Calculated properties

crystal	space group	system	theory	remark	result	experiment
Ag1 Al1 Mo2 Ru4	R-3m, No. 166	-	r²SCAN	-	ρ_calc 10.50 g/cm3; nearest-neighbor distance averaged over all atoms 2.586 Å; cell length a 4.336 Å; c-axis lattice parameter 21.31 Å; average distance from the Ag site to its 14 nearest neighbors 2.858 Å	-
Ga1 Ir3 Y2	R-3m, No. 166	-	GGA-PBEsol	-	V/N 17 Å³/atom	-
Nb2PtPd	I4/mmm	-	HSE	-	density of electronic states g(E) within roughly 0.2 eV on either side of the Fermi level 0.563 states/eV per atom; ⟨v_F⟩ 6.259 10⁵ m/s	-
Al3 Hf2 W1	R-3m, No. 166	+3% uniaxial strain along [0001]	HSE	without LO-TO splitting	ω_max(Γ) 494 cm⁻¹	-
Fe2 Mn1 Ti3	P4/mmm, No. 123	at 4 GPa	PET-OMat-S (machine-learned potential)	-	V/N 13 Å³/atom	-
Al2 Rh2 Sn1	P-3m1, No. 164	-	HSE	-	bulk modulus K 160 GPa	-
Hg1 Mg4 Te6 Zn1	P3m1, No. 156	-	GGA-PBEsol	doubtful	direction-averaged optical dielectric constant 7.395; long-wavelength refractive index n_∞ averaged over polarisation directions 2.719	-
BaPtSb2	P2/m	on the lattice of BaPtAs2	MS2	-	density of electronic states g(E) within roughly 0.2 eV on either side of the Fermi level 0.178 states/eV per atom; ⟨v_F⟩ 6.847 10⁵ m/s	-
Ag1 Pd1 Sn1 Zr1	F-43m, No. 216	-	HSE12s	-	calculated band gap 0.0 eV	-
Cu1 Ni1 Te1	F-43m, No. 216	at 15 GPa	DFT-LDA	-	V/N 14 Å³/atom	-
Ca1 Cu1 La1	Cmcm, No. 63	-	GGA-PBEsol	-	bulk modulus K 28 GPa	-
BaCoO2	Cmcm	-	GGA-PBEsol	-	wavenumber of the lowest-lying optical phonon at the Brillouin zone centre (negative if imaginary) 75.57 cm⁻¹	-
Ag2 K2 S4 Th1	C2/m, No. 12	+0.8% uniaxial strain along [100]	GGA-PBEsol	-	wavenumber of the lowest-lying optical phonon at the Brillouin zone centre (negative if imaginary) 61.62 cm⁻¹	-
ScAuO2	R-3m	+3% biaxial strain in the (0001) plane	HSE	-	calculated band gap 3.1 eV	-
In1 S2 Tl1	I4/mcm, No. 140	-	SCAN+rVV10	-	density of electronic states g(E) within roughly 0.2 eV on either side of the Fermi level 0.167 states/eV per atom	-
Cs1 H4 Pd1 Rb1	P-4n2, No. 118	-	optB86b-vdW	doubtful	hole conductivity effective mass (directional harmonic mean) 8.126 m0	-
Ga2BSb3	P3m1	-	PET-OMAD-S (machine-learned potential)	-	heat of formation 0.2 eV per atom	-
Al2 Mg2 S2 Se3	P-3m1, No. 164	-1.5% uniaxial strain along [1-100]	r²SCAN0	-	calculated minimum direct band gap 3.504 eV	-
Co4 Ga3 Hf1	Im-3m, No. 229	-	PBEsol+SOC	-	density of electronic states g(E) within roughly 0.4 eV on either side of the Fermi level 0.666 states/eV per atom; maximum site-projected spin moment 0.285 Bohr magnetons; maximum magnitude of the site-projected orbital moment 0.013 Bohr magnetons	-
La1 O1 P1 Zn1	R-3m, No. 166	-	r²SCAN+D3(BJ)	-	electron effective mass m* 0.29 m0	-
C4 Ge1 Hf1 Ti2	P3m1, No. 156	-	EV93	-	calculated band gap 1.0 eV	-
Cl3 F1 P1 Rb1	P1, No. 1	on the lattice of RbAsCl3F	SCAN0	-	calculated band gap 5.8 eV	-
Al5 Nb3	Fmm2, No. 42	-	HSE	-	calculated band gap 0.0 eV	-
Cs2 K1 Rb1 Se2	P-4m2, No. 115	-	r²SCAN	-	ρ_calc 3.307 g/cm3; nearest-neighbor distance averaged over all atoms 3.542 Å; cell length a 5.796 Å; c-axis lattice parameter 8.195 Å; average distance from the Se site to its 8 nearest neighbors 3.549 Å	-
Ti2ZrC3	Immm	-	rMS-RPBEl	-	V/N 11 Å³/atom	-
Ge1 Si11	P-4m2, No. 115	-	GFN1-xTB (tight binding)	-	V/N 22 Å³/atom	-
Al1 Ba2 O6 V1	Fm-3m, No. 225	-	GGA-PBEsol	without LO-TO splitting	ω_max(Γ) 713 cm⁻¹	-
2H-MoTe2	-	+2.4% shear strain between [11-20] and [0001]	r²SCAN+rVV10	-	strain energy per atom 0.840 meV per atom; shear stress 0.430 GPa	-
Ga1 N4 Sc1 Y2	R3m, No. 160	-	GGA-PBEsol	-	total (electronic + ionic) dielectric constant 59	-
ordered In0.4Al0.6Sb	R-3m, No. 166	-	DFT-LDA	doubtful: it includes the strain energy of another functional's geometry	heat of formation 0.0 eV per atom	-
Ge1 O4 Zr1	I-4m2, No. 119	-	SevenNet-l3i5 (machine-learned potential)	-	V/N 13 Å³/atom	Ge1 O4 Zr1 (I41/a): volume 10.41 Å³/atom (diffraction)
RaMg2TeS2	Immm	on the lattice of RaMg2SeS2	HISS	-	calculated band gap 2.4 eV	-